Relaxed structures from a DFT study of Ba on C's site in C (Fd-3m)

They can include metastable forms, forms that only their symmetry keeps from distorting, and reference structures, such as a clean host or a free molecule. Many lattices were held, and may come from another functional.

A supercell with the defect (1 Ba and 63 C atoms, charge +2, net moment 2 μB), relaxed in r2SCAN:
64
Lattice="0 0 7.1222 0 -7.1222 0 7.1222 0 0" pbc="T T T"
Ba 0.433 -6.688 0.434
C 4.005 -6.677 0.445
C 2.28 -4.84 0.425
C 0.444 -3.116 0.445
C 4.004 -3.117 0.445
C 5.727 -1.393 0.42
C 5.732 -4.841 0.469
C 2.28 -1.389 0.469
C 3.122 -5.792 1.33
C 1.329 -3.999 1.33
C 4.857 -3.967 1.338
C 3.153 -2.264 1.338
C 6.682 -2.231 1.328
C 4.889 -0.438 1.328
C 6.367 -5.47 1.652
C 1.651 -0.754 1.652
C 3.988 -4.889 2.233
C 2.232 -3.132 2.233
C 5.779 -3.098 2.232
C 4.023 -1.342 2.232
C 2.28 -6.697 2.282
C 5.732 -6.653 2.281
C 0.423 -4.84 2.282
C 0.468 -1.389 2.281
C 1.329 -5.792 3.123
C 3.112 -4.009 3.113
C 4.898 -2.223 3.112
C 6.682 -0.438 3.122
C 4.857 -5.784 3.155
C 6.673 -3.967 3.155
C 1.337 -2.264 3.155
C 3.153 -0.448 3.155
C 0.444 -6.677 4.006
C 4.004 -6.677 4.006
C 2.232 -4.889 3.99
C 5.779 -4.89 4.024
C 0.444 -3.117 4.006
C 4.005 -3.116 4.006
C 2.231 -1.342 4.024
C 5.777 -1.343 3.987
C 3.153 -5.784 4.858
C 6.682 -5.794 4.891
C 1.337 -3.967 4.858
C 4.898 -4.01 4.899
C 6.671 -2.267 4.855
C 3.111 -2.223 4.899
C 1.327 -0.438 4.891
C 4.854 -0.449 4.855
C 2.28 -6.653 5.733
C 5.727 -6.702 5.729
C 0.468 -4.841 5.733
C 0.418 -1.393 5.729
C 4.023 -4.89 5.78
C 2.231 -3.098 5.78
C 5.777 -3.135 5.779
C 3.985 -1.343 5.779
C 1.651 -5.47 6.368
C 6.349 -0.771 6.351
C 4.889 -5.794 6.684
C 3.153 -3.967 6.675
C 6.682 -4 6.684
C 4.854 -2.267 6.673
C 1.327 -2.231 6.684
C 3.121 -0.438 6.684

A supercell with the defect (1 Ba and 215 C atoms, charge +2, net moment 2 μB), relaxed in r2SCAN:
216
Lattice="0 0 10.6834 0 -10.6834 0 10.6834 0 0" pbc="T T T"
Ba 0.441 -10.252 0.431
C 4.024 -10.237 0.445
C 7.551 -10.239 0.444
C 5.788 -8.452 0.445
C 2.295 -8.389 0.42
C 0.446 -6.66 0.445
C 7.541 -6.65 0.446
C 4.035 -6.649 0.444
C 2.231 -4.896 0.445
C 5.787 -4.897 0.444
C 9.344 -4.897 0.445
C 0.445 -3.132 0.444
C 4.034 -3.143 0.446
C 7.539 -3.145 0.443
C 9.278 -1.405 0.415
C 5.787 -1.34 0.445
C 9.284 -8.392 0.472
C 2.293 -1.4 0.473
C 3.137 -9.353 1.329
C 6.667 -9.342 1.34
C 4.902 -7.56 1.336
C 1.33 -7.547 1.329
C 8.4 -7.509 1.346
C 3.123 -5.782 1.336
C 6.666 -5.774 1.337
C 10.234 -5.776 1.34
C 1.341 -4.016 1.34
C 4.909 -4.018 1.337
C 8.451 -4.01 1.335
C 3.175 -2.284 1.347
C 6.673 -2.232 1.336
C 10.245 -2.244 1.327
C 4.908 -0.45 1.341
C 8.438 -0.439 1.327
C 9.921 -9.026 1.656
C 1.662 -0.763 1.662
C 5.788 -10.238 2.23
C 4.012 -8.455 2.228
C 7.536 -8.442 2.241
C 2.229 -6.673 2.228
C 5.783 -6.671 2.23
C 9.333 -6.645 2.241
C 0.446 -4.896 2.23
C 4.013 -4.901 2.231
C 7.562 -4.892 2.23
C 2.242 -3.148 2.241
C 5.792 -3.122 2.23
C 9.346 -3.119 2.227
C 4.04 -1.351 2.242
C 7.564 -1.338 2.227
C 2.295 -10.263 2.294
C 9.284 -10.211 2.291
C 0.421 -8.392 2.291
C 0.474 -1.4 2.292
C 1.33 -9.354 3.136
C 4.902 -9.347 3.123
C 3.116 -7.567 3.115
C 6.664 -7.557 3.126
C 1.337 -5.782 3.122
C 4.897 -5.787 3.119
C 8.449 -5.772 3.125
C 3.126 -4.02 3.126
C 6.678 -4.005 3.118
C 10.238 -4.01 3.122
C 4.912 -2.235 3.126
C 8.459 -2.224 3.114
C 6.673 -0.445 3.122
C 10.246 -0.437 3.135
C 8.4 -9.337 3.174
C 10.229 -7.508 3.174
C 1.348 -2.284 3.174
C 3.177 -0.455 3.176
C 0.446 -10.238 4.022
C 4.035 -10.239 4.034
C 7.541 -10.237 4.033
C 2.229 -8.455 4.01
C 5.783 -8.452 4.012
C 9.333 -8.442 4.038
C 4.008 -6.676 4.007
C 7.562 -6.671 4.012
C 0.445 -6.65 4.033
C 2.232 -4.901 4.012
C 5.788 -4.896 4.008
C 9.344 -4.892 4.011
C 0.447 -3.143 4.033
C 4.013 -3.122 4.012
C 7.568 -3.116 4.006
C 2.243 -1.351 4.038
C 5.792 -1.34 4.012
C 9.347 -1.337 4.009
C 3.123 -9.347 4.901
C 6.666 -9.346 4.908
C 10.234 -9.342 4.907
C 1.337 -7.56 4.901
C 4.897 -7.564 4.896
C 8.449 -7.557 4.91
C 3.119 -5.787 4.896
C 6.675 -5.784 4.899
C 10.237 -5.774 4.908
C 1.338 -4.018 4.908
C 4.9 -4.008 4.899
C 8.455 -4.006 4.895
C 3.126 -2.235 4.911
C 6.678 -2.228 4.895
C 10.238 -2.232 4.9
C 1.341 -0.45 4.907
C 4.909 -0.447 4.909
C 8.452 -0.445 4.9
C 2.231 -10.238 5.787
C 5.787 -10.238 5.786
C 9.344 -10.238 5.786
C 0.446 -8.452 5.787
C 4.013 -8.452 5.782
C 7.562 -8.452 5.791
C 2.232 -6.671 5.782
C 5.788 -6.674 5.786
C 9.344 -6.671 5.791
C 0.446 -4.897 5.786
C 4.01 -4.896 5.786
C 7.566 -4.897 5.786
C 2.231 -3.122 5.791
C 5.787 -3.118 5.786
C 9.343 -3.122 5.781
C 0.446 -1.34 5.786
C 4.013 -1.34 5.791
C 7.562 -1.341 5.781
C 1.341 -9.342 6.667
C 4.909 -9.345 6.665
C 8.451 -9.347 6.672
C 3.126 -7.557 6.663
C 6.678 -7.564 6.677
C 10.238 -7.561 6.673
C 1.338 -5.774 6.665
C 4.9 -5.784 6.674
C 8.455 -5.787 6.677
C 3.119 -4.005 6.677
C 6.675 -4.009 6.674
C 10.236 -4.019 6.664
C 1.336 -2.232 6.672
C 4.896 -2.228 6.677
C 8.447 -2.236 6.661
C 10.233 -0.45 6.666
C 3.123 -0.445 6.673
C 6.665 -0.447 6.664
C 4.034 -10.237 7.54
C 7.539 -10.24 7.538
C 2.242 -8.442 7.535
C 0.447 -6.65 7.54
C 0.444 -3.144 7.539
C 9.331 -1.352 7.533
C 0.445 -10.238 7.551
C 5.792 -8.452 7.561
C 9.346 -8.456 7.564
C 4.013 -6.671 7.561
C 7.568 -6.677 7.566
C 2.231 -4.892 7.561
C 5.787 -4.897 7.564
C 9.343 -4.902 7.561
C 4.007 -3.116 7.566
C 7.561 -3.123 7.56
C 2.228 -1.337 7.564
C 5.782 -1.341 7.56
C 10.245 -9.356 8.439
C 3.175 -9.336 8.399
C 4.912 -7.557 8.448
C 1.348 -7.509 8.399
C 3.126 -5.772 8.448
C 8.447 -4.022 8.447
C 10.226 -2.286 8.397
C 6.662 -2.236 8.447
C 8.396 -0.457 8.396
C 1.328 -0.438 8.439
C 6.673 -9.347 8.45
C 8.459 -7.568 8.458
C 6.678 -5.787 8.454
C 10.238 -5.783 8.451
C 1.336 -4.01 8.451
C 4.896 -4.006 8.455
C 3.115 -2.224 8.458
C 4.901 -0.445 8.451
C 9.278 -10.267 9.278
C 2.293 -10.21 9.283
C 5.787 -10.238 9.342
C 7.564 -8.455 9.345
C 0.474 -8.391 9.283
C 4.04 -8.441 9.332
C 5.792 -6.671 9.342
C 9.347 -6.674 9.345
C 2.243 -6.644 9.332
C 0.446 -4.897 9.342
C 4.013 -4.891 9.342
C 7.562 -4.902 9.342
C 9.331 -3.15 9.331
C 2.228 -3.119 9.345
C 5.782 -3.122 9.342
C 0.416 -1.403 9.279
C 7.533 -1.353 9.33
C 4.01 -1.337 9.345
C 1.662 -9.021 9.919
C 9.902 -0.777 9.906
C 8.438 -9.356 10.244
C 4.908 -9.342 10.233
C 6.673 -7.561 10.237
C 3.177 -7.507 10.228
C 10.246 -7.548 10.245
C 1.341 -5.776 10.233
C 4.909 -5.774 10.236
C 8.452 -5.783 10.237
C 3.123 -4.01 10.238
C 6.665 -4.019 10.236
C 10.233 -4.017 10.232
C 8.396 -2.287 10.226
C 1.328 -2.244 10.245
C 4.901 -2.232 10.237
C 6.666 -0.451 10.232
C 3.136 -0.437 10.245

A supercell with the defect (1 Ba and 63 C atoms, charge +2, net moment 2 μB), relaxed in HSE06 with r2SCAN's correction to the forces for the k-mesh:
64
Lattice="0 0 7.0868 0 -7.0868 0 7.0868 0 0" pbc="T T T"
Ba 0.432 -6.657 0.43
C 3.988 -6.644 0.443
C 2.271 -4.817 0.426
C 0.445 -3.101 0.443
C 3.987 -3.102 0.443
C 5.702 -1.387 0.42
C 5.707 -4.818 0.464
C 2.271 -1.382 0.464
C 3.107 -5.762 1.325
C 1.324 -3.978 1.325
C 4.834 -3.947 1.333
C 3.138 -2.251 1.333
C 6.65 -2.218 1.323
C 4.867 -0.435 1.323
C 6.336 -5.44 1.647
C 1.645 -0.749 1.647
C 3.973 -4.865 2.221
C 2.223 -3.116 2.221
C 5.753 -3.084 2.221
C 4.004 -1.335 2.221
C 2.271 -6.661 2.27
C 5.707 -6.623 2.269
C 0.427 -4.817 2.27
C 0.466 -1.382 2.269
C 1.324 -5.762 3.109
C 4.834 -5.753 3.14
C 3.098 -3.987 3.1
C 6.64 -3.947 3.14
C 1.332 -2.251 3.14
C 4.874 -2.211 3.098
C 3.138 -0.445 3.14
C 6.65 -0.435 3.107
C 0.445 -6.644 3.986
C 3.987 -6.644 3.985
C 2.223 -4.865 3.971
C 5.753 -4.866 4.003
C 0.445 -3.102 3.985
C 3.988 -3.101 3.986
C 2.222 -1.335 4.003
C 5.752 -1.337 3.967
C 3.138 -5.753 4.836
C 1.332 -3.947 4.836
C 6.638 -2.254 4.833
C 4.831 -0.447 4.833
C 6.65 -5.764 4.868
C 4.874 -3.989 4.876
C 3.097 -2.211 4.876
C 1.321 -0.435 4.868
C 5.702 -6.667 5.7
C 2.271 -6.623 5.705
C 0.466 -4.818 5.705
C 5.752 -3.119 5.75
C 0.422 -1.387 5.7
C 3.969 -1.337 5.75
C 4.004 -4.866 5.751
C 2.222 -3.084 5.751
C 1.645 -5.44 6.337
C 6.315 -0.77 6.317
C 3.138 -3.947 6.642
C 4.831 -2.254 6.64
C 4.867 -5.764 6.651
C 6.65 -3.979 6.652
C 1.321 -2.218 6.651
C 3.106 -0.435 6.652
